Calculated properties

orthorhombic Ga3InSb4 (Pmm2); GGA-PBEsol; bulk modulus B0: 49 GPa
monoclinic CdNaKO2 (C2/m); GGA-PBEsol; enthalpy of formation: -1.17 eV/atom
KLiTe (Pnma); PET-OMat-S (machine-learned potential); enthalpy of formation: -1.06 eV/atom
Hf3Ag2AuZn6 (Immm); LDA (remark: doubtful: it includes the strain energy of another functional's geometry); HfAgZn2–HfAuZn2 mixing energy (Fm-3m endmembers as reference): -1.035 meV/atom
rhombohedral AlGa7As7P (R3m); r²SCAN; density: 4.950 g cm⁻³; mean nearest-neighbor separation: 2.435 Å; unit-cell parameter a: 3.989 Å; c: 78.16 Å; avg. NN distance at the P site (4 neighbors): 2.405 Å
trigonal Al3In3P2Sb4 (P3m1), at a pressure of 1.5 GPa; HSE; volume per atom: 28.2 Å³ per atom
monoclinic CdBa2B2O6 (C2/m); PBEsol+D3(BJ); enthalpy of formation: -2.61 eV/atom
hexagonal Al2CuAgO4 (P-6m2), (0001)-plane biaxial strain: -3.6%; GGA-PBEsol (remark: without LO-TO splitting); highest-frequency Γ mode without LO–TO splitting: 855 1/cm
Cu2Sn3 (P-3m1); GGA-PBEsol; ρλ along the c-axis: 6.591 10⁻¹⁶ Ω m²
rhombohedral TiZrN2 (R-3m); GGA-PBEsol; electron-phonon resistivity at 300 K: 15.4 uOhm cm
1T-PdSe2, uniaxial ε_[0001] = +2%, ε⊥ = 0; rev-vdW-DF2 (remark: without LO-TO splitting); highest-frequency Γ mode without LO–TO splitting: 220 1/cm; vs observed: unstrained PdSe2 (orthorhombic puckered pentagonal layered, Pbca): highest zone-centre phonon 271.5 cm⁻¹ (300 K, Raman)
monoclinic Au4H4Se3S (Cm); rev-vdW-DF2; hole effective mass (harmonic mean over directions): 0.387 m_e
rhombohedral Pb2ScLiO6 (R3), uniaxial ε_[11-20] = +1.6%, ε⊥ = 0; DD-RSH-CAM+SOC; theoretical minimum direct energy gap: 2.760 eV
AgErTe2 (R-3m); MACE-MPA-0 (machine-learned potential); volume per atom: 29.4 Å³ per atom
Sc2RuSn (P4/mmm); optPBE-vdW; DOS within ~0.2 eV of EF: 0.384 states/eV per atom; avg. Fermi velocity vF: 4.688 10⁵ m/s
tetragonal AgZrBa (P4/nmm); GGA-PBEsol; enthalpy of formation: 0.10 eV/atom